Computed values

formula, space group, case, theory, result, experiment
Cs2SnF6, Fm-3m, -, LDA, calculated smallest direct gap 5.690 eV, -
SrSc2TiO6 (strontium scandium titanium oxide), "P4/mmm, tetragonal", on the lattice of SrSc2HfO6, HSE, calculated smallest direct gap 1.181 eV, -
MgPb2Zn3Te6 (magnesium lead zinc telluride), "Pmm2, orthorhombic", on the lattice of MgCd2Zn3Te6, r²SCAN, calculated smallest direct gap 1.110 eV, -
Ba4Sr3MgGe4 (barium strontium magnesium germanide), "Pm, monoclinic", on the lattice of Ba4Sr3MgSi4, HSE, calculated smallest direct gap 0.490 eV, -
GaAlBP3, Imm2, -, HSE, calculated smallest direct gap 1.611 eV, -
Ca3CdZn2N2As2, "Pm, monoclinic", -, r²SCAN, calculated smallest direct gap 0.480 eV, -
TaRuFeAl intermetallic, "F-43m, cubic", -, HISS, calculated smallest direct gap 1.753 eV; hole mass (harmonic mean over directions) 0.429 m_e; shear modulus (Hill average) 179.6 GPa; Young's modulus (Hill average) 438.0 GPa; elastic constant C11 477.3 GPa; elastic constant C12 151.5 GPa, -
MgZnSSe, "Pm, monoclinic", -1.6% biaxial strain in the (001) plane, HSE, calculated smallest direct gap 3.121 eV, -
KAg2AuS2 (potassium silver gold sulfide), "C2/c, monoclinic", -, r²SCANh, calculated smallest direct gap 2.399 eV, -
Pb3MoO6 (lead molybdenum oxide), "C2/m, monoclinic", "-3% biaxial strain in the (001) plane, other dimensions held", HSE12s, calculated smallest direct gap 1.945 eV; median energy of the optical transitions 5.640 eV, -
C5H6N2O5, "P-1, triclinic", -, HSE06+D3(BJ), calculated smallest direct gap 3.893 eV; hole mass (harmonic mean over directions) 2.270 m_e, -
Mg2Ta2O7 (magnesium tantalum oxide), "C2/m, monoclinic", -, TPSS, calculated smallest direct gap 4.142 eV, -
Al3Ga4N4P3, "Imm2, orthorhombic", +4.5% uniaxial strain along [010], vdW-DF2, calculated smallest direct gap 0.234 eV, -
ZrSb2O6F2, "P-3m1, trigonal", -, rev-vdW-DF2, calculated smallest direct gap 1.968 eV, -
Ag4SnSiS6, "Cm, monoclinic", -, HSE, calculated smallest direct gap 1.103 eV, -
SrCuSeF, "P4/nmm, tetragonal", -, LC-ωPBE, calculated smallest direct gap 7.426 eV, "SrCuSeF (P4/nmm): band gap 2.8 eV (film, UV-vis-NIR optical transmission)"
NaSrGeNbO6, "F-43m, cubic", on the lattice of NaSrSnNbO6, DD-PBE0, calculated smallest direct gap 4.242 eV, -
Hg3GeO4, P1, +1.5% biaxial strain in the (100) plane, LDA, calculated smallest direct gap 2.177 eV, -
CaLa2PbO6 (calcium lanthanum lead oxide), "R-3, rhombohedral", -, LDA, calculated smallest direct gap 3.069 eV, -
Pb4CdSe3Te2, "R-3m, rhombohedral", -, HSE, calculated smallest direct gap 1.123 eV; hole mass (harmonic mean over directions) 0.230 m_e, -
Tl6WO12, R-3, -, HSE, calculated smallest direct gap 1.372 eV; median energy of the optical transitions 5.793 eV, -
La3CuZrS7, P63, -1.2% biaxial strain in the (10-10) plane, HSE, "calculated smallest direct gap 2.892 eV; hole mass (harmonic mean over directions) 1.144 m_e; energy relative to the unstrained cell 1.766 meV/atom; mean in-plane stress, positive in tension -0.996 GPa", -
ScAg3As2O8, "C2/m, monoclinic", +0.8% biaxial strain in the (100) plane, HSE, "calculated smallest direct gap 2.888 eV; energy relative to the unstrained cell 0.507 meV/atom; mean in-plane stress, positive in tension 0.958 GPa", -
bromoform (CHBr3), P63, at 3 GPa, r²SCAN, calculated smallest direct gap 3.844 eV, -